First-principles data

With DFT (PBEsol), we obtain for ZnSe ((111) biaxial strain, ε = +1%) a compression modulus of 62 GPa. Experimentally, unstrained ZnSe (F-43m) has a bulk modulus of 59.5 GPa. With DFT (r2SCAN), we obtain for ScYAlN3 (space group P3m1) a compression modulus of 205 GPa. Calculations on zinc-blende ZnO (uniaxial strain ∥ [111]: -4.5%) with DFT (PBEsol) yield a compression modulus of 154 GPa. Measurements on unstrained ZnO (wurtzite, P63mc) find a bulk modulus of 142.4 GPa. With DFT (PBEsol), we obtain for wurtzite BP (space group P63mc) a compression modulus of 170 GPa. When BP (F-43m) is measured, the bulk modulus is 175 GPa (polycrystal, 298 K). With PET-OMAD-S (machine-learned potential), we obtain for trigonal YScN2 (space group P3m1) a compression modulus of 139 GPa. With SevenNet-0 (machine-learned potential), we obtain for trigonal Ta2NbCN2 (space group P3m1) a compression modulus of 283 GPa. Calculations on Lu (space group P63/mmc) with DFT (r2SCAN) yield a compression modulus of 47 GPa. Measurements on it find a bulk modulus of 47.6 GPa (hcp). Calculations on B2 LaHg with DFT (PBEsol) yield a compression modulus of 59 GPa. Calculations on C54-TiSi2 with PET-OMAD-S (machine-learned potential) yield a compression modulus of 138 GPa. Experimentally, it has a bulk modulus of 148.9 GPa (single crystal, Hill average of Nakamura's measured elastic constants). Calculations on trigonal YAlN2 (space group P3m1) with DFT (PBEsol) yield a compression modulus of 138 GPa. Calculations on hexagonal LiO with PET-OMAD-S (machine-learned potential) yield a compression modulus of 77 GPa. Experiment gives LiO (P63/mmc) a bulk modulus of 94.77 GPa (powder, synchrotron XRD in a diamond anvil cell to 57 GPa). With DFT (LDA), we obtain for Al4As3P (space group P-43m) a compression modulus of 79 GPa. Calculations on cubic ordered K2Se0.75S0.25 (space group Pm-3m) with PET-OMAD-S (machine-learned potential) yield a compression modulus of 18 GPa. Calculations on rutile GeO2 with PET-OMAD-S (machine-learned potential) yield a compression modulus of 228 GPa. Experimentally, GeO2 (P42/mnm) has a bulk modulus of 257.6 GPa (rutile structure, 298 K, adiabatic). Calculations on BN (space group F-43m) (-2% uniaxial strain along [110]) with DFT (PBEsol) yield a compression modulus of 408 GPa. In experiments on unstrained BN (zinc blende, F-43m), the bulk modulus is 400 GPa (Brillouin scattering). With DFT (PBEsol), we obtain for delafossite ScCuO2 (space group R-3m) a compression modulus of 150 GPa. With DFT (PBEsol), we obtain for 2H-SiC (space group P63mc) (at 2 GPa) a compression modulus of 231 GPa. Measurements on SiC (phase not stated) at ambient pressure find a bulk modulus of 224 GPa. With DFT (PBEsol), we obtain for cubic FeAg3 (space group Pm-3m) (remark: not the ground state) a compression modulus of 123 GPa. Calculations on KScO2 (space group R-3m) with DFT (PBEsol) yield a compression modulus of 107 GPa. Calculations on Cs2AgBiBr6 double perovskite with PET-OMAD-S (machine-learned potential) yield a compression modulus of 25 GPa. In the lab, Cs2AgBiBr6 (Fm-3m) shows a bulk modulus of 27.3 GPa. Calculations on orthorhombic HfGeO4 (space group Cmmm) with DFT (PBEsol) yield a compression modulus of 228 GPa. Experiment gives HfGeO4 (I41/a) a bulk modulus of 242 GPa. Calculations on CuAu-ordered In0.5Ga0.5Sb with DFT (PBEsol) yield a compression modulus of 47 GPa. With PET-MAD-S 1.6 (machine-learned potential), we obtain for tetragonal TiCuAl2 (space group P4/mmm) a compression modulus of 118 GPa. With DFT (PBEsol), we obtain for cubic Sr3NBi (space group Pm-3m) a compression modulus of 48 GPa.